Calculated properties

| crystal | space group | case | experimental value | method | remark | result |
|---|---|---|---|---|---|---|
| Pd6SnSb2 (palladium tin antimonide) | #189 | (10-10) slab, 12.9 Å slab | - | DFT-PBEsol | - | calculated E_gap 0.00 eV |
| ordered Zr0.75Ti0.25Rh | #123 | (1 1 0) slab, 4.4 Å slab | - | DFT (r2SCAN) | - | mean nearest-neighbour (NN) spacing 2.632 angstrom; film thickness t from the outermost nuclear positions 2.354 angstrom; closest atom–atom distance 2.497 angstrom |
| Ru2PtNiAl4 | P4mm | - | - | DFT (r2SCAN) | - | volume 13.2 Å³/atom |
| Ca3N2 | R-3c | (10-10) surface, 3.5 Å film | bulk Ca3N2 (α, anti-bixbyite, Ia-3): band gap = 1.55 eV | sX-LDA | - | calculated E_gap 0.61 eV |
| intermetallic Ta2Co | #140 | point defect Ni_Ta, 1 out of 16 | - | DFT-PBEsol | - | substitutional energy 0.63 eV |
| Rb2HgO2 (rubidium mercury oxide) | #139 | (1 1 0) slab, 8.7 Å slab | - | r2SCAN+D4 | - | surface formation energy 0.24 J/m2 |
| intermetallic Pt2NiCu5 | #160 | (11-20) slab, 5.3 Å slab | - | DFT (r2SCAN) | - | density of states within about 0.2 eV of the Fermi energy 0.488 states/eV per atom; near-E_F spin polarization -25.33 %; highest spin magnetic moment among all atomic sites 1.132 μ_B |
| Mn4IrCoSi2 (manganese iridium cobalt silicide) | #115 | point defect Pt_Ir, 1 out of 4 | - | PET-OMat-S (machine-learned potential) | - | substitutional energy 0.42 eV |
| intermetallic UPt | #166 | (11-20) slab, 4.3 Å slab | - | DFT-PBEsol | - | surface formation energy 1.96 J/m2 |
| Ta2RuNiSi2 | R3m | (11-20) surface, 4.1 Å film | - | DFT-PBEsol | - | surface formation energy 2.51 J/m2 |
| ordered In0.25Al0.75As0.125Sb0.875 | #156 | point defect Sb_In^0 (next to 3 As and 1 Sb), relative to the pure elements, supercell of 48 atoms | - | hybrid DFT (HSE06) | doubtful: it includes the strain energy of another functional's geometry | defect formation energy 1.84 eV |
| HgZn2SeTe2 | #156 | point defect Va_Hg^0 (next to 4 Te), 36 atoms per supercell | - | DFT (r2SCAN) | - | average outward displacement of the defect's nearest neighbors -0.351 angstrom; maximum host-atom displacement 0.393 angstrom |
| Ir3RhAl4 | I4/mmm | Zn substituting for Al, 1 in 16 | - | DFT-PBEsol | - | density of states within about 0.4 eV of the Fermi energy 0.238 states/eV per atom |
| Sr2LaFe3O9 (strontium lanthanum iron oxide) | #164 | - | Sr2LaFe3O9 (P-3c1): ordered moment = 3.28 μB (for Fe, 5 K, neutron powder diffraction) | hybrid DFT (HSE06) | - | highest spin magnetic moment among all atomic sites 3.818 μ_B |
| chalcopyrite AIS | - | - | band gap = 1.87 eV (300 K) | hybrid DFT (HSE06) | - | calculated largest E_g near the Fermi energy 1.495 eV; calculated HOMO-LUMO gap 1.495 eV |
| intermetallic IrRh2Pt | #166 | - | - | PET-OMat-S (machine-learned potential) | - | wavenumber of the lowest-lying optical phonon at the Brillouin zone centre (negative if imaginary) 62.87 cm⁻¹ |